First-principles data

Formula & Symmetry & measured & Theory & Volume [Å³ per atom] \\
\hline
CaHSeI & P3m1 & - & r2SCAN+rVV10 & 29 \\
KInCl₃F & P6₃22 & - & DFT (r2SCAN) & 31 \\
CsCdBi & P6₃/mmc & - & r2SCAN+rVV10 & 42 \\
LiCa4N2F3 & C2/m & - & DFT (r2SCAN) & 15 \\
SbSI & C2/m & SbSI (Pnma): volume 29.73 Å³/atom (diffraction) & r2SCAN+D4 & 33 \\
AuPb₂ & Pa3̄ & AuPb2 (I4/mcm): volume 25.13 Å³/atom (diffraction) & DFT (r2SCAN) & 28 \\
LaSeF & P6₃/mmc & - & DFT (r2SCAN) & 21 \\
CaRuRhP₂ & P4/nmm & - & DFT (PBE) & 16 \\